Compound & Symmetry & Case & measured & Method & Result \\
\hline
orthorhombic SnSrSSe & Pmm2, orthorhombic & - & - & r2SCAN & volume 28.5 Å³/atom \\
monoclinic Pd$_3$CoFe$_2$ & P2/m, monoclinic & - & - & r2SCAN & magnetic moment 1.59 μB/atom \\
Mn3Pt & P63/mmc & on the lattice of Mn3Pb & unstrained Mn3Pt (cubic, Pm-3m): ordered moment = 3 μB (for Mn, 77 K) & PBEsol & largest spin moment on one atom 3.511 μB \\
tetragonal V$_4$WMn & I-4m2, tetragonal & - & - & PBEsol+SOC & magnetic moment 0.29 μB/atom \\
Cs2SiH6 & Fm-3m & - & - & LDA & calculated band gap 2.17 eV \\
monoclinic CdAsO$_2$Cl & P2$_1$/m, monoclinic & - & - & PBEsol & bulk modulus 57 GPa \\
hexagonal YSi$_2$ & P6/mmm, hexagonal & - & - & HSE06 & lowest optical phonon at the zone centre (negative if imaginary) 119.7 cm⁻¹ \\
palmierite-type V$_2$Ba$_3$O$_8$ & - & P = 8 GPa & V2Ba3O8 (R-3m) at ambient pressure: band gap = 3.8 eV (powder, diffuse reflectance) & HSE06 & calculated smallest direct gap 5.670 eV \\